Formula; Space group; System; Functional; Remark; Volume [A^3/atom]; experimental value
ZrTiCoSi2; I-4m2; -; DFT-PBEsol; -; 15; -
CuAgMgSiSe2Te2; C2; -; DFT-PBEsol; -; 26; -
ZrMn2Zn3; P4/mmm, tetragonal; -; DFT-PBEsol; not the ground state; 14; -
Pb2Zn2SSe3; R3m; -; PET-OMAD-S (machine-learned potential); -; 28; -
Lu2Rh5B4; Fmmm; -; DFT-r2SCAN; -; 13; -
ordered Hf0.25Zr0.25Ti0.5Si2; Pm, monoclinic; +0.8% biaxial strain parallel to (100); DFT-r2SCAN; -; 16; -
WFe5; P-62m, hexagonal; -; EAM (force field); -; 12; -
CrZn; P4/mmm, tetragonal; -; MS-PBEl; "not the ground state; doubtful"; 12; -
Ti3In; Cmcm; -; DFT-r2SCAN; -; 18; -
Cu3Sn; P63/mmc; -; DFT (LDA); -; 13; Cu3Sn (Cmcm): volume = 14.29 Å³/atom (293 K, diffraction)
TiPd3Au2; Cmmm, orthorhombic; -; PET-OMat-S (machine-learned potential); -; 16; -
TaW7; Immm, orthorhombic; -; GAM; -; 16; -